## MoPt2-type VPt2
MEAM (force field) results
volume: 14.4 Å³/atom
lab value: volume = 14.39 Å³/atom (diffraction)

## RbC8 in P6/mmm, (10-10) slab, 17.1 Å thick film
DFT (LDA) results
mean distance to the nearest neighbour: 1.589 Å
distance between the film's outermost nuclei: 17.79 Å
shortest distance between two atoms: 1.417 Å

## Ga2TeSe in P-3m1, nanosheet, 2L
PBE+D3(BJ) results
theoretical smallest direct gap: 1.107 eV
lab value: GaTe0.5Se0.5 (alloy, monoclinic, C2/m): band gap = 1.8 eV (nanostructure, photoluminescence)

## Fe2CoNiB2 in Fmm2
MACE-MPA-0 (machine-learned potential) results
shear modulus (Hill average): 120.9 GPa
Young's modulus (Hill average): 308.4 GPa

## B1 PbTe, Li_i^0 defect, 32-site supercell
DFT (PBEsol) results
largest shift of a host atom: 0.268 Å

## Ge2STe in Cm, (0 1 0) slab, 4.0 Å thick film
DFT (PBEsol) results
ionization potential: 5.02 eV

## Ge2Si in I-4m2, neutral Si vacancy, 30-atom cell, Si-rich
DFT (PBEsol) results
remark: doubtful: it includes the strain energy of another functional's geometry
formation energy: 2.79 eV

## AuAg9In2 in P4/mmm, Pt_Ag defect (site 3 of 4), x_Pt = 11.1%
r2SCAN+rVV10 results
density of states within about 0.4 eV of the Fermi level: 0.301 states/eV per atom

## InGaAl4N6 in Cm
DFT (PBE) results
mean distance from Ga to its 4 nearest neighbours: 2.000 Å
mean distance from In to its 4 nearest neighbours: 2.124 Å

## LiOH in P4/nmm, nanosheet, 5L
r2SCAN+D4 results
theoretical band gap: 4.61 eV

## Mg3SbAs in Cmme
SCAN results
formation energy: -0.43 eV/atom

## Ba7Ga4As9 in Pmmn
PBE+D3(BJ) results
density of states within about 0.4 eV of the Fermi level: 0.085 states/eV per atom

## MnBi2Se2Te2, Zr_Bi defect in a sheet, 1 out of 8
DFT (PBE) results
remark: doubtful: the moment doesn't fit the electron count, so bands are partly filled on this k-mesh
theoretical widest gap near the Fermi level: 0.473 eV
theoretical gap between filled and empty levels: 0.000 eV

## rutile HfO2, (0 0 1) slab, 8.0 Å thick film
DFT (PBEsol) results
ionization potential: 5.23 eV

## Hg4SeTe2S in Pm
PET-OMat-S (machine-learned potential) results
bulk modulus: 37 GPa

## FeCo2Ni in R3m
revPBE results
density of states within about 0.4 eV of the Fermi level: 1.052 states/eV per atom
spin polarisation near the Fermi level: -61.64 %
largest spin moment on one atom: 2.543 μB

## Ta2NbVO10 in Pm
PBE0 results
theoretical widest gap near the Fermi level: 3.726 eV
theoretical gap between filled and empty levels: 3.726 eV

## Mg3CdZn4O8 in Pm, V_Mg^0 defect (site 3 of 3), 32-site supercell
DFT (PBE) results
net spin moment of the cell: 2 μB
largest spin moment on one atom: 0.312 μB

## InGaSe2 in P3m1
PBE0@PBE results
theoretical band gap: 1.67 eV

## KAgTe in P4/nmm, (1 0 0) slab, 14.2 Å thick film
hybrid DFT (HSE06) results
electron affinity: 2.38 eV

## LiMg4B3N6 in Im-3m
PET-OMat-S (machine-learned potential) results
bulk modulus: 95 GPa

## W2CoB2 in Immm
DFT (PBEsol) results
theoretical band gap: 0.00 eV

## In3PAsSb in Cm, (010) surface, 8.7 Å film
PW91 results
ionization potential: 4.85 eV

## Ba2LaPO6 in Fm-3m
DFT (PBEsol) results
volume: 13.7 Å³/atom